Simulation summary

Within MACE-MPA-0 (machine-learned potential), cubic AgCuPtSn (F-43m, #216) (remark: without LO-TO splitting) is found to have a top zone-centre optical mode of 150 cm^-1. NbTaC2 (P4/mmm) was studied in SevenNet-l3i5 (machine-learned potential) (remark: without LO-TO splitting), where its top zone-centre optical mode equals 528 cm^-1. Within LDA, L10 PtZn (P4/mmm) (+2% biaxial strain in the (001) plane) (remark: without LO-TO splitting) is found to have a top zone-centre optical mode of 207 cm^-1. Within MACE-MPA-0 (machine-learned potential), tetragonal Pd5TlSe (P4/mmm, #123) (remark: without LO-TO splitting) is found to have a top zone-centre optical mode of 166 cm^-1. orthorhombic Ni3Cu3Sn2 (Pmm2, #25) was studied in PET-OMat-S (machine-learned potential) (remark: without LO-TO splitting), where its top zone-centre optical mode equals 233 cm^-1. Within r2SCAN, GeSi3 (P-4m2) (-4.5% biaxial strain in the (001) plane) (remark: without LO-TO splitting) is found to have a top zone-centre optical mode of 518 cm^-1. Measurements on Si0.75Ge0.25 (diamond-type random alloy, Fd-3m) find a highest zone-centre phonon of 502 cm⁻¹ (film, 300 K, Raman scattering). Within PET-OMat-S (machine-learned potential), La4CdOS6 (P63mc) (remark: without LO-TO splitting) is found to have a top zone-centre optical mode of 358 cm^-1. Within PBEsol, cubic Sr2LuIn (Fm-3m, #225) (remark: without LO-TO splitting) is found to have a top zone-centre optical mode of 117 cm^-1. Within PBEsol, orthorhombic Al2SeS (Pmn2_1, #31) (remark: without LO-TO splitting) is found to have a top zone-centre optical mode of 467 cm^-1. hexagonal Ga2TeSe (P-6m2, #187) (under 2 GPa pressure) was studied in r²SCAN+D3(BJ) (remark: without LO-TO splitting), where its top zone-centre optical mode equals 309 cm^-1. CsLaCl4 (R-3m) was studied in PBEsol (remark: without LO-TO splitting), where its top zone-centre optical mode equals 242 cm^-1. Within PBE+D4, tetragonal HgZnTe2 (P-4m2, #115) (uniaxial strain ∥ [110]: -2.25%, transverse dimensions constant) (remark: without LO-TO splitting) is found to have a top zone-centre optical mode of 154 cm^-1.